We ran DFT-PBEsol on KBa2AgBr6 in R3, #146 and found that its minimum optical phonon frequency ω_min at the Γ point (imaginary modes negative) is 36.54 1/cm, its ε_∞ (isotropic average) is 3.264, its n_avg (long-wavelength limit, mean over directions) is 1.806 and its double refraction (n_e − n_o) is -0.018. When CaZnPb in P63mc, #186 (at 0.5 GPa) is calculated with DFT-HSE06, the minimum optical phonon frequency ω_min at the Γ point (imaginary modes negative) is 67.67 1/cm. We ran DFT-HSE06 on zinc-blende CdSe in F-43m (-3% uniaxial strain along [110]) and found that its theoretical minimum vertical band gap is 1.379 eV, its E_strained − E_unstrained is 3.908 meV atom⁻¹ and its uniaxial stress (tension positive) is -1.449 GPa. In experiments on unstrained CdSe (sphalerite, F-43m), the band gap is 1.7 eV (300 K, direct). When TiTaMo2 in Fm-3m, #225 is calculated with DFT (LDA), the elastic modulus C44 is 38.34 GPa, the ν_VRH is 0.394, the longitudinal wave speed c_L in a polycrystal is 5.092 km/s, the shear sound speed (polycrystalline) is 2.128 km/s and the elastic-constant Debye temperature T_D is 288.0 K. We ran MN12-L on MgLi2SiTe4 in I-42m, #121 and found that its theoretical energy gap is 1.8 eV. When Ba3Sr3SSe3Te2 in Cm is calculated with EV93, the directionally averaged hole effective mass (harmonic mean) is 0.558 m_0. We ran WC on cobalt metal in Pm-3n, #223 and found that its magnetic moment per atom is 1.7 Bohr magnetons per atom. In experiments on Co (P63/mmc), the saturation moment per atom is 1.72 μB (single crystal, Magnetization curves down to 2.4 K). When YAlN2 in P3m1, #156 (biaxial ε_∥ = -0.5%, (10-10) plane) is calculated with DFT-r2SCAN, the minimum optical phonon frequency ω_min at the Γ point (imaginary modes negative) is 175.7 1/cm, the average lattice thermal conductivity at 300 K is 20.66 W/m·K, the 300 K lattice thermal conductivity (LTC) transverse to the c axis is 22.08 W/m·K, the lattice thermal conductivity in the c direction at 300 K is 17.81 W/m·K and the directionally averaged lattice thermal conductivity at 300 K without isotope scattering is 20.66 W/m·K. When SnPb3S3Se in Pmmm, #47 is calculated with DFT-r2SCAN (remark: without LO-TO splitting), the highest optical phonon frequency at Γ is 204 1/cm. When Cu2HgPbS4 in I-42m, #121 (at 3 GPa) is calculated with DFT-HSE06, the minimum optical phonon frequency ω_min at the Γ point (imaginary modes negative) is 43.00 1/cm. We ran DFT-r2SCAN on CaZrTiPt2 in I-4m2, #119 and found that its heat of formation is -0.9 eV per atom. When Al4P2AsSb in R3m is calculated with DFT-r2SCAN, the minimum optical phonon frequency ω_min at the Γ point (imaginary modes negative) is 55.32 1/cm, the average lattice thermal conductivity at 300 K is 31.65 W/m·K, the 300 K lattice thermal conductivity (LTC) transverse to the c axis is 40.34 W/m·K and the directionally averaged lattice thermal conductivity at 300 K without isotope scattering is 31.93 W/m·K. We ran DFT-PBEsol on Ti2AlC in R-3m, #166 (-1.5% biaxial strain parallel to (11-20), zero out-of-plane strain) and found that its D(E) averaged from about 0.2 eV below to about 0.2 eV above E_F is 0.367 states/eV per atom, its average v_F is 3.904 10⁵ m/s, its E_strained − E_unstrained is 7.097 meV atom⁻¹ and its average in-plane stress (tensile positive) is -5.703 GPa. We ran DFT-PBEsol on Zr2NiSi2 in P4/mbm, #127 and found that its heat of formation is -0.9 eV per atom. We ran PBEsol+DMFT on HfVSe3Te in P3m1, #156 (lattice fixed to that of HfSnSe3Te) and found that its highest long-lived on-site d-electron moment in the paramagnetic (PM) phase is 1.575 μ_B, its maximum instantaneous local moment of a d shell is 2.184 μ_B and its QP mass enhancement is 2.636. When Cd2HgBe2S5 in R3m is calculated with RS-DDH, the theoretical minimum vertical band gap is 2.206 eV. When Ni5Al2 in R-3m, #166 is calculated with EAM (force field), the elastic modulus C44 is 32.54 GPa, the ν_VRH is 0.362, the longitudinal wave speed c_L in a polycrystal is 5.006 km/s, the shear sound speed (polycrystalline) is 2.328 km/s and the elastic-constant Debye temperature T_D is 336.9 K. We ran r²SCAN+D3(BJ) on HfPt2Se3Te3 in P3m1, #156 and found that its D(E) averaged from about 0.2 eV below to about 0.2 eV above E_F is 0.207 states/eV per atom. When In2SSe2 in C2/m, #12 is calculated with DFT-r2SCAN, the minimum optical phonon frequency ω_min at the Γ point (imaginary modes negative) is 34.97 1/cm, the average lattice thermal conductivity at 300 K is 0.646 W/m·K and the directionally averaged lattice thermal conductivity at 300 K without isotope scattering is 0.647 W/m·K. When HfZr3Nb2N6 in P-6m2, #187 is calculated with DFT-HSE06, the minimum optical phonon frequency ω_min at the Γ point (imaginary modes negative) is 68.33 1/cm. When CrTiCN in R3m (at 7.5 GPa) is calculated with DFT-r2SCAN, the magnetic moment per atom is 0.6 Bohr magnetons per atom. When In2Al2NP3 in Pmm2, #25 (uniaxial strain ε = +1.5% along [010]) is calculated with r²SCAN+SOC, the mean atomic volume is 20 Å3/atom. When HfZr2GeO8 in Cmm2, #35 is calculated with DFT-PBEsol, the mean atomic volume is 12 Å3/atom. When BaCu2TiS3Se in P1 is calculated with DFT-PBEsol (remark: doubtful), the static k value is 14.